First-principles data

crystal; symmetry; system; experiment; method; remark; result
ferroelectric orthorhombic ZrO₂; -; -3% biaxial strain in the (001) plane; -; PBEsol; -; "d_max from Zr to its first coordination shell 2.209 Å; strain perpendicular to the (001) plane 2.200 %"
tetragonal InAl₂; I4/mmm, tetragonal; at 8 GPa; -; PBEsol; -; "lattice parameter a 2.937 Å; c-axis length 12.18 Å; mass density 5.335 g/cc; avg. NN distance r_NN 2.798 Å; shortest bond length from In to its first coordination sphere 2.937 Å; d_max from In to its first coordination shell 2.997 Å"
IrO2; P42/mnm; -; -; PBE; -; N(E) within ~0.2 eV of E_F 0.479 states/eV per atom
rutile VO2; P42/mnm; +2% uniaxial strain along [100]; unstrained VO2 (P42/mnm): volume 9.77 Å³/atom (diffraction); PET-OMat-S (machine-learned potential); -; volume per atom 10.4 Å^3/atom
Sr2RuPbO6; P4/mmm; -; -; MACE-MPA-0 (machine-learned potential); without LO-TO splitting; highest optical phonon frequency at Γ 725 cm-1
monoclinic SnGeSiS₆; Cc, monoclinic; -; -; PBE; -; directionally averaged hole effective mass (harmonic mean) 1.360 m0
monoclinic Ga₆P₂As₃Sb; Cm, monoclinic; +4.5% shear strain between [100] and [010]; -; r2SCAN; -; "energy relative to the unstrained structure 5.850 meV atom⁻¹; stress in shear 1.811 GPa"
zinc-blende GaAs; F-43m; -; Knoop hardness 750 kgf/mm² (cubic, 298 K), longitudinal speed of sound 5.24 km/s, transverse speed of sound 3.35 km/s (300 K), Debye temperature 350 K; PET-OMAD-S (machine-learned potential); -; "theoretical Vickers hardness (H_v, empirical model) 5.666 GPa; polycrystalline longitudinal sound velocity 4.637 km s⁻¹; S-wave velocity of the polycrystalline material 2.664 km s⁻¹; Debye temperature from elastic constants 311.1 K"